Simulation summary

At the HSEsol level, a (10-10)-oriented Cl2 I1 Na1 surface (P63/mmc) (15.2 Å film) shows a calculated direct gap E_g,dir of 2.479 eV.

According to HISS, a (010)-oriented N2 Ti1 Zr2 surface (C2/m) (4.6 Å film) has an electronic DOS in a window of about ±0.2 eV centered on the Fermi energy of 0.357 states/eV per atom.

At the DFT-r2SCAN level, a neutral vacant Zn site (VZn) in Co2 Y1 Zn1 (R3m) (32-atom cell, from the pure elements) shows an E_f of 1.48 eV.

According to optB88-vdW, substitutional Ge on the Sn site (GeSn) in Ag5 In1 Sn1 (P4/mmm) (1 in 4) (remark: doubtful: it includes the strain energy of another functional's geometry) has a substitution energy E_sub of 0.47 eV.

According to SevenNet-l3i5 (machine-learned potential), Mg2 S2 Te3 Zn3 (R3m) has a Voigt–Reuss–Hill shear modulus of 18.08 GPa, an aggregate Young's modulus Y (VRH) of 48.01 GPa, a single-crystal elastic constant C11 of 77.07 GPa, a single-crystal elastic constant C12 of 36.79 GPa, a single-crystal elastic constant C13 of 28.28 GPa and a single-crystal elastic constant C33 of 77.54 GPa.

According to DFT-r2SCAN, a (100)-oriented Mg3 Rh4 W1 surface (I4/mmm) (10.9 Å film) has an electron work function of 4.44 eV.

According to DFT-HSE06, the (010) surface of InAlPSb (P21/m) (9.9 Å film) (remark: doubtful: it includes the strain energy of another functional's geometry) has a surface energy of 0.35 J/m^2.

At the DFT-HSE06 level, the (10-10) surface of NiRhF6 (R-3) (5.7 Å film) shows a max. atomic spin moment m_s of 1.794 μB.

According to PBE0, Ba1 Ca1 O2 (Pnma) has a calculated max. energy gap near E_F of 5.005 eV and a calculated energy gap between occupied and unoccupied states of 5.005 eV.

At the DFT-PBEsol level, Co4 Fe5 Ni1 (P4/m) shows a length of lattice vector a of 6.231 angstrom and a c of 2.822 angstrom.

According to DFT-PBEsol, Cd1 Cs1 Gd1 Se3 (Cmcm) has a length of lattice vector a of 4.254 angstrom, a unit-cell parameter b of 15.83 angstrom and a c of 11.04 angstrom. As measured, Cd1 Cs1 Gd1 Se3 (Cmcm) has a = 4.278, b = 15.832, c = 11.155 Å (153 K, diffraction, on the paper's own axes).

At the MS1 level, a (110)-oriented Al1 Cu1 Ir1 Zr1 surface (F-43m) (4.4 Å film) shows an electronic DOS in a window of about ±0.2 eV centered on the Fermi energy of 1.026 states/eV per atom.

At the r2SCAN+D3(BJ)-ATM level, a (001)-oriented Ge1 Ir1 La1 surface (P213) (12.9 Å film) shows a surface energy of 1.49 J/m^2.

At the DFT-HSE06 level, Al substituting for Te in InSiTe3 (P-31m) (1 in 18) (remark: doubtful: it includes the strain energy of another functional's geometry) shows a substitution energy E_sub of 1.91 eV.

At the rev-vdW-DF2 level, Cd4 S3 Se5 Zn4 (P3m1) shows an enthalpy of formation of -0.67 eV atom⁻¹.

At the SevenNet-l3i5 (machine-learned potential) level, Al1 Mg1 Ni1 Ru1 (F-43m) shows a Voigt–Reuss–Hill shear modulus of 42.60 GPa, an aggregate Young's modulus Y (VRH) of 116.6 GPa, a single-crystal elastic constant C11 of 188.0 GPa, a single-crystal elastic constant C12 of 128.2 GPa, a single-crystal elastic constant C44 of 54.04 GPa and a Voigt-Reuss-Hill Poisson ratio ν_VRH of 0.369.

According to DFT-r2SCAN, a (110)-oriented Al4 Ga1 Pt1 surface (I41/amd) (10.5 Å film) has an electronic DOS in a window of about ±0.2 eV centered on the Fermi energy of 0.325 states/eV per atom.

According to PBEsol+DMFT, Co2B (dicobalt boride) (I4/mcm) has a maximum dynamically screened moment of a d shell in the paramagnetic state of 0.460 μB, an instantaneous d-shell moment (maximum over sites) of 1.495 μB and a m*/m_band of 1.778.

According to TASK, Al4 Mn1 (I4/m) has a magnetic moment per atom of 0.51 μB/atom.

According to DFT-HSE06, a (001)-oriented Ag2 Pd1 surface (Pnma) (13.6 Å film) (remark: doubtful: it includes the strain energy of another functional's geometry) has a surface energy of 0.96 J/m^2.

According to DFT-r2SCAN, Hf1 N1 Zr2 (R-3m) has a length of lattice vector a of 3.237 angstrom and a c of 23.63 angstrom.

At the DFT-PBEsol level, a (110)-oriented Nb1 O4 Zr1 surface (I41md) (4.8 Å film) shows a surface energy of 1.12 J/m^2.

According to PET-MAD-S 1.6 (machine-learned potential), a neutral Au-on-Cu antisite defect (AuCu) (next to 12 Cu) in Au1 Cu7 (Fm-3m) (32-atom cell, Cu-rich) has an E_f of -0.36 eV.

According to DFT-r2SCAN, a (10-10)-oriented Ag3 Au3 Ga1 surface (P63/m) (13.1 Å film) has an electron work function of 4.59 eV.